## HfNF (P21/m)
r2SCAN results
mean atomic volume: 12.5 Å^3/atom

## Ba2Ir (Cmcm)
PBE results
mean atomic volume: 41.1 Å^3/atom

## CsCdCl3 (P63/mmc)
r2SCAN+rVV10 results
mean atomic volume: 29.3 Å^3/atom
expt.: CsCdCl3 (Pm-3m): volume 28.12 Å³/atom (diffraction)

## BaSrAgGe2 (Cmcm)
PBE results
mean atomic volume: 29.4 Å^3/atom

## ThPd2Ge2 (I4/mmm)
r2SCAN results
mean atomic volume: 18.9 Å^3/atom

## NaLa16Cu15O16S16 (I-42m)
HSE06 results
mean atomic volume: 17.2 Å^3/atom

## Lu2Ta15Rh3 (P4/mmm), no spin
r2SCAN results
mean atomic volume: 17.9 Å^3/atom

## Cu2Cd Laves phase (P63/mmc)
r2SCAN results
mean atomic volume: 14.3 Å^3/atom

## SnSe2 (P-3c1)
optB86b-vdW results
mean atomic volume: 27.8 Å^3/atom
expt.: SnSe2 (P-3m1): volume 25.73 Å³/atom (diffraction)

## Li2BaI4 (P4/nbm)
r2SCAN+rVV10 results
mean atomic volume: 36.6 Å^3/atom

## SrTh4Co3Ni (Pmmn)
r2SCAN+rVV10 results
mean atomic volume: 23.5 Å^3/atom

## RbSnCl3 (Pnma)
r2SCAN+rVV10 results
mean atomic volume: 29.0 Å^3/atom

## CaPd6Sn (P4/mmm)
r2SCAN results
mean atomic volume: 16.6 Å^3/atom

## CaTm2S4 (Imma)
r2SCAN results
mean atomic volume: 24.4 Å^3/atom

## O3-LiVO2
r2SCAN+U results
mean atomic volume: 8.9 Å^3/atom

## CuGaCl4 (P222)
r2SCAN results
mean atomic volume: 38.4 Å^3/atom
expt.: CuGaCl4 (P-42c): volume 24.90 Å³/atom (288 K, diffraction)

## TiRuP (P-62m)
r2SCAN results
mean atomic volume: 13.7 Å^3/atom

## Ba2Pd2Sn (C2/c)
r2SCAN results
mean atomic volume: 28.1 Å^3/atom

## HfSn2S6 (P-31m)
r2SCAN+rVV10 results
mean atomic volume: 23.2 Å^3/atom

## RbLuSe2 (R-3m)
r2SCAN+rVV10 results
mean atomic volume: 29.1 Å^3/atom
expt.: volume 29.06 Å³/atom (153 K, diffraction)

## InGa2AlAs4 (Pmn21)
r2SCAN+rVV10 results
mean atomic volume: 23.8 Å^3/atom

## LiAlAs2O7 (C2)
r2SCAN results
mean atomic volume: 10.8 Å^3/atom

## Ba5Pd4As4 (Immm)
PBEsol results
mean atomic volume: 26.8 Å^3/atom

## K2PbP4O12 (I-4)
r2SCAN results
mean atomic volume: 14.9 Å^3/atom